Computed values

Task: estimate the DFT (r2SCAN) result for monoclinic SrGa<sub>2</sub>GeO<sub>6</sub> (space group C2/m).
Answer: average volume per atom 13 A^3/atom

Task: estimate the r²SCAN+rVV10 result for rhombohedral CaLa<sub>2</sub>GeCl<sub>4</sub> (space group R-3m).
Answer: average volume per atom 27 A^3/atom

Task: estimate the DFT (r2SCAN) result for tetragonal PtThTe (space group P4/nmm).
Answer: average volume per atom 27 A^3/atom

Q: What does r²SCAN+rVV10 give for orthorhombic LaBi<sub>3</sub>S<sub>6</sub> (space group Pmc2<sub>1</sub>)?
A: The average volume per atom is 25 A^3/atom.

Q: What does DFT (r2SCAN) give for hexagonal LiThPt (space group P-62m)?
A: The average volume per atom is 21 A^3/atom.

In the lab, BaRh2B2 (I4/mmm) shows a volume of 17.24 Å³/atom (diffraction).
Q: What does DFT (r2SCAN) give for tetragonal BaRh<sub>2</sub>B<sub>2</sub> (space group I4/mmm)?
A: The average volume per atom is 17 A^3/atom.

Q: What does DFT (r2SCAN) give for tetragonal Y<sub>2</sub>Os (space group I4/mmm)?
A: The average volume per atom is 26 A^3/atom.

In the lab, PdTe (P63/mmc) shows a volume of 21.17 Å³/atom (diffraction).
Q: What does DFT (r2SCAN) give for rhombohedral PdTe (space group R3m)?
A: The average volume per atom is 23 A^3/atom.

Task: estimate the DFT (r2SCAN) result for hexagonal NbGe<sub>2</sub> (space group P6<sub>2</sub>22).
Answer: average volume per atom 16 A^3/atom

Task: estimate the DFT (r2SCAN) result for rhombohedral V<sub>5</sub>CN<sub>4</sub> (space group R3m).
Answer: average volume per atom 9 A^3/atom

Task: estimate the r²SCAN+D4 result for GaONCl4 (space group P1).
Answer: average volume per atom 25 A^3/atom

Task: estimate the r²SCAN+rVV10 result for cubic ZrSn (space group Fm-3m).
Answer: average volume per atom 25 A^3/atom

Task: estimate the DFT (r2SCAN) result for triclinic Li<sub>3</sub>AgCr<sub>2</sub>O<sub>8</sub> (space group P-1).
Answer: average volume per atom 12 A^3/atom

Q: What does DFT (r2SCAN) give for cubic CsTaF<sub>6</sub> (space group Pa-3)?
A: The average volume per atom is 19 A^3/atom.

In experiments on NaBaAlF6 (Pna21), the volume is 13.93 Å³/atom (diffraction).
Task: estimate the DFT (r2SCAN) result for cubic NaBaAlF<sub>6</sub> (space group F-43m).
Answer: average volume per atom 14 A^3/atom

Q: What does r²SCAN+rVV10 give for monoclinic NbSe<sub>2</sub>IBr (space group Cm)?
A: The average volume per atom is 28 A^3/atom.

Experimentally, CaTiSiO5 (C2/c) has a volume of 11.43 Å³/atom (diffraction).
Q: What does r²SCAN+rVV10 give for CaTiSiO5 (space group C2/c)?
A: The average volume per atom is 11 A^3/atom.

Task: estimate the DFT (r2SCAN) result for trigonal Li<sub>6</sub>HfTi<sub>2</sub>N<sub>6</sub> (space group P-3).
Answer: average volume per atom 9 A^3/atom

Task: estimate the r²SCAN+rVV10 result for tetragonal Sc<sub>2</sub>Cu (space group I4/mmm).
Answer: average volume per atom 20 A^3/atom

Q: What does DFT-PBEsol give for CuAl2Se3I (space group Cm)?
A: The average volume per atom is 25 A^3/atom.

Task: estimate the DFT (r2SCAN) result for Ni3ZnGa2 (space group P6/mmm).
Answer: average volume per atom 14 A^3/atom

Task: estimate the DFT (r2SCAN) result for tetragonal Sm<sub>2</sub>ThAlC (space group P4<sub>2</sub>/mmc).
Answer: average volume per atom 25 A^3/atom

Task: estimate the DFT (r2SCAN) result for rhombohedral CaZr<sub>3</sub>P<sub>4</sub> (space group R-3m).
Answer: average volume per atom 20 A^3/atom

Q: What does r²SCAN+rVV10 give for orthorhombic Li<sub>2</sub>MgSnSe<sub>4</sub> (space group Pmn2<sub>1</sub>)?
A: The average volume per atom is 25 A^3/atom.

Experiment gives CsBa2SnS4Cl (P21/c) a volume of 30.44 Å³/atom (153 K, diffraction).
Task: estimate the r²SCAN+rVV10 result for CsBa2SnS4Cl (space group I4/mcm).
Answer: average volume per atom 30 A^3/atom

In experiments on CsZnPO4 (Pnma), the volume is 16.92 Å³/atom (diffraction).
Q: What does r²SCAN+rVV10 give for orthorhombic CsZnPO<sub>4</sub> (space group Pnma)?
A: The average volume per atom is 16 A^3/atom.

Q: What does DFT (r2SCAN) give for trigonal Ba<sub>2</sub>ZrSi<sub>2</sub>O<sub>8</sub> (space group P-3)?
A: The average volume per atom is 17 A^3/atom.

Task: estimate the DFT (r2SCAN) result for monoclinic BiTaOF<sub>6</sub> (space group P2<sub>1</sub>).
Answer: average volume per atom 16 A^3/atom

Task: estimate the r²SCAN+rVV10 result for triclinic Mg(ClO<sub>2</sub>)<sub>2</sub> (space group P-1).
Answer: average volume per atom 13 A^3/atom

Q: What does DFT (r2SCAN) give for rhombohedral KNaSn<sub>2</sub>I<sub>6</sub> (space group R3)?
A: The average volume per atom is 43 A^3/atom.

Task: estimate the hybrid DFT (HSE06) result for PbHgZrS4 (space group I-4).
Answer: average volume per atom 27 A^3/atom

Task: estimate the hybrid DFT (HSE06) result for orthorhombic Mg<sub>3</sub>ZnO<sub>4</sub> (space group Cmmm).
Answer: average volume per atom 9 A^3/atom